First-principles data

- RuRhCo2 (#156): revTPSS magnetization M 0.8 μ_B/atom
- TiPt2Pd (#99), constrained to the TiCo2Pd lattice: PBE (remark: doubtful) magnetization M 0.1 μ_B/atom
- epsilon-HFeO2 (#31): LDA magnetization M 0.8 μ_B/atom
- Mn2Sb2Te5 (P-3m1): LDA magnetization M 1.1 μ_B/atom
- FeNbS4 (#187): SCAN magnetization M 0.5 μ_B/atom
- MnBi2Te4, two-dimensional crystal, isotropic in-plane strain of -0.8%: PBE+U magnetization M 0.7 μ_B/atom
- MoSn2S6 (#12), ε_[100] = +1%, uniaxial: optB88-vdW magnetization M 0.1 μ_B/atom
- K2Cr4O9 (#84): r2SCAN magnetization M 0.0 μ_B/atom
- BaFe4B (#62): PBE magnetization M 1.4 μ_B/atom
- TiCuBi (P63/mmc): LDA magnetization M 0.2 μ_B/atom
- MnFe2Co (#10), +2% (001) biaxial strain, out-of-plane dimension fixed: LDA magnetization M 2.0 μ_B/atom
- LaFeTi2O6 (#121): r2SCAN magnetization M 0.3 μ_B/atom
- TiHf2NbO8 (P2): HSE06 magnetization M 0.1 μ_B/atom
- gamma-LiV2O5: optB88-vdW magnetization M 0.1 μ_B/atom
- Y2MnFeO6 (P-6m2): r2SCAN (remark: not the ground state) magnetization M 0.9 μ_B/atom
- MgGd (#221), constrained to the MgSc lattice: PBE magnetization M 3.7 μ_B/atom
- BaSrCrBiSe6 (F-43m): LDA+U magnetization M 0.3 μ_B/atom
- Li2Fe2PAs (P4mm), spins alternating (001) planes: PBE magnetization M 0.0 μ_B/atom
- Fe3NiB2 (#63): r2SCAN magnetization M 1.2 μ_B/atom
- CrTiN2 (#123): LDA (VWN) magnetization M 0.6 μ_B/atom
- Fe2BSb (#4), ε_biax = +1.5% in the (001) plane: PBE magnetization M 0.9 μ_B/atom
- Co2V4O13 (C2/m): PBE+U magnetization M 0.0 μ_B/atom
- TiFeCl6, two-dimensional crystal: optB86b-vdW magnetization M 0.5 μ_B/atom
- AlCo (R-3m): PBEsol magnetization M 0.3 μ_B/atom
- La3FeAl2O9 (#123), ε_biax = +1% in the (110) plane: PBEsol magnetization M 0.2 μ_B/atom
- FeSi (#225): PBE (remark: not the ground state) magnetization M 0.7 μ_B/atom [lab value: FeSi (phase not stated): saturation moment per atom 0.1 μB (5 K, disordered alloy, per Fe atom, magnetisation measurements)]
- Mn2NiZnAl4 (Pmmm): LDA magnetization M 0.6 μ_B/atom
- Sr4VFe8O17 (C2): PBE+U magnetization M 0.6 μ_B/atom
- Cu3Au-type PtNi3: WC magnetization M 0.6 μ_B/atom [lab value: saturation moment per atom 0.415 μB (Cu3Au type, 0 K, ordered state)]
- Mo6Fe7Co4C5 (#12): PBE magnetization M 0.6 μ_B/atom
- CoNi3 (#166), ε_[0001] = -1%, uniaxial: WC magnetization M 0.9 μ_B/atom [lab value: unstrained CoNi3 (alloy, Fm-3m): saturation moment per atom 0.9625 μB (magnetic induction)]
- NbMoV2O8 (#47), ε_biax = +0.8% in the (001) plane: PBE magnetization M 0.3 μ_B/atom